DFT-PBE run on Al3ScO6 (R-3) (remark: doubtful: it includes the strain energy of another functional's geometry) finished: relative energy E_rel (reference: R3 ordering) = 14.40 meV/atom
HSE06@PBE run on Cd3MgS2Se2 (Cm), -3% biaxial strain in the (001) plane finished: calculated minimum direct band gap = 1.875 eV
DFT-PBE run on Pt3FeCo4 (I4/mmm) finished: atomic volume = 13 Å^3/atom
DFT-PBEsol run on NiNbGe2Si2 (C2), at 5 GPa finished: mean density of states in a window of roughly ±0.2 eV centred on EF = 0.677 states/eV per atom
DFT-PBE run on Cu2Co8TaTi (R3m), -1% uniaxial strain along [0001] (remark: doubtful) finished: total magnetic moment per atom = 0.5 μB/atom
DFT-HSE06 run on CdSnI4, sheet, on the lattice of PbSnI4 finished: calculated E_gap = 2.8 eV
GW (G0W0 from PBE) run on GeSiO4 (Cmmm), -0.75% uniaxial strain along [100] finished: calculated minimum direct band gap = 5.599 eV
PBE+D3(BJ) run on zinc(II) sulfide (P63/mmc) (remark: doubtful: it includes the strain energy of another functional's geometry) finished: formation energy per atom = -0.6 eV/atom [experimental value: ZnS (zinc blende, F-43m): formation enthalpy = -49.2 kcal/mol (298 K)]
DFT-PBE run on ZnHgBr4, sheet finished: reciprocal of the direction-averaged inverse hole effective mass = 0.851 m0
DFT-PBEsol run on Co2ThGe2 (P4/nmm), spins ferromagnetic (remark: doubtful) finished: total magnetic moment per atom = 0.0 μB/atom
Stillinger-Weber (force field) run on Cd2ZnTe3 (P3m1) finished: atomic volume = 32 Å^3/atom
PET-MAD-S 1.6 (machine-learned potential) run on In2GaB3Sb6 (P3m1) finished: VRH shear modulus G = 30.63 GPa, VRH-averaged elastic modulus E = 78.36 GPa, elastic constant C11 = 90.17 GPa, elastic constant C12 = 29.62 GPa, elastic constant C13 = 41.69 GPa, elastic constant C33 = 144.7 GPa
DFT (LDA) run on 2H-tungsten(IV) sulfide (P63/mmc) finished: reciprocal of the direction-averaged inverse hole effective mass = 0.638 m0 [experimental value: WS2 (single-layer 2H, P63/mmc): hole mass = 0.45 m_e (monolayer, doped, 85 K, ARPES)]
PBE+D3(BJ) run on W2S3Se (Pmm2) finished: atomic volume = 18 Å^3/atom
DFT-r2SCAN run on FeNi2Si (Fm-3m), on the lattice of Ru2FeSi finished: mean density of states in a window of roughly ±0.2 eV centred on EF = 0.649 states/eV per atom, Fermi velocity averaged over the Fermi surface = 4.132 10⁵ m/s, spin polarization near the Fermi level = -34.86 %, maximum site-projected spin moment = 3.188 μB
HSE06@PBE run on AlInP2 (P3m1) finished: calculated E_gap = 2.2 eV [experimental value: In0.5Al0.5P (zincblende random alloy, F-43m): smallest direct gap = 2.6 eV (film, low-temperature optical absorption)]
LDA+U run on PVO3 (P4mm), at 5 GPa finished: total magnetic moment per atom = 0.2 μB/atom
LAK run on GeSSe (P3m1) (remark: doubtful) finished: reciprocal of the direction-averaged inverse hole effective mass = 0.536 m0
DFT-PBE run on L12 CuAu3, +1.5% biaxial strain in the (001) plane, other dimensions held (remark: doubtful) finished: mean density of states in a window of roughly ±0.2 eV centred on EF = 0.272 states/eV per atom, energy relative to the unstrained structure = 6.217 meV/atom
SevenNet-l3i5 (machine-learned potential) run on Mg6As2BiSb (Fmm2) finished: atomic volume = 27 Å^3/atom
DFT-PBE run on W2Se3Te, two-dimensional (2D) nanosheet (remark: doubtful) finished: conduction band minimum below the vacuum level = 3.3 eV
DFT-PBE run on SnGaScO5 (P2/m) finished: reciprocal of the direction-averaged inverse hole effective mass = 5.334 m0
PET-OMAD-S (machine-learned potential) run on YInN2 (P4/mmm) finished: formation energy per atom = -0.8 eV/atom
PBE+U run on Ga3Ag8Gd2Sr (C2/m) finished: formation energy per atom = -0.3 eV/atom